Computed values

1. TiCo2Al (P4/mmm): MACE-MPA-0 (machine-learned potential) (remark: without LO-TO splitting) highest-frequency Γ mode without LO–TO splitting 367 cm-1
2. ZrVSi2 (Pmn2_1): PET-OMat-S (machine-learned potential) (remark: without LO-TO splitting) highest-frequency Γ mode without LO–TO splitting 423 cm-1
3. ThGeO4 (I41/amd), -3% uniaxial strain along [100]: PBEsol (remark: without LO-TO splitting) highest-frequency Γ mode without LO–TO splitting 827 cm-1
4. rock-salt CrN (Fm-3m): MACE-MPA-0 (machine-learned potential) (remark: not the ground state; without LO-TO splitting) highest-frequency Γ mode without LO–TO splitting 223 cm-1 [observed: CrN (Fm-3m): highest zone-centre phonon = 403 cm⁻¹ (film, 300 K, far-infrared ellipsometry)]
5. AgAlH4 (I41/a), on the lattice of NaAlH4: PET-MAD-S 1.6 (machine-learned potential) (remark: without LO-TO splitting) highest-frequency Γ mode without LO–TO splitting 1596 cm-1
6. Ba3HfSn2O9 (P4/mmm): SevenNet-l3i5 (machine-learned potential) (remark: without LO-TO splitting) highest-frequency Γ mode without LO–TO splitting 682 cm-1
7. rock-salt HfN (Fm-3m), +1.5% biaxial strain in the (001) plane: MACE-MPA-0 (machine-learned potential) (remark: without LO-TO splitting) highest-frequency Γ mode without LO–TO splitting 401 cm-1
8. zinc-blende ZnO: PBE (remark: without LO-TO splitting) highest-frequency Γ mode without LO–TO splitting 359 cm-1 [observed: ZnO (P63mc): highest zone-centre phonon = 551.7 cm⁻¹ (single crystal, 10 K, inelastic neutron scattering)]
9. anti-CdCl2-type Cs2O (R-3m): PET-MAD-S 1.6 (machine-learned potential) (remark: doubtful: it relaxed to a cell whose proportions differ from the given one's by over 8%; without LO-TO splitting) highest-frequency Γ mode without LO–TO splitting 259 cm-1
10. ordered Mg0.5Zn0.5O (R3m), (0001) plane strained biaxially by -1.2%: PBEsol (remark: without LO-TO splitting) highest-frequency Γ mode without LO–TO splitting 552 cm-1
11. NbW2 (I4/mmm), +1.6% biaxial strain in the (001) plane: PET-MAD-S 1.6 (machine-learned potential) (remark: without LO-TO splitting) highest-frequency Γ mode without LO–TO splitting 228 cm-1
12. rock-salt ScSe (Fm-3m), +2.4% uniaxial strain along [111], other dimensions held: WC (remark: without LO-TO splitting) highest-frequency Γ mode without LO–TO splitting 232 cm-1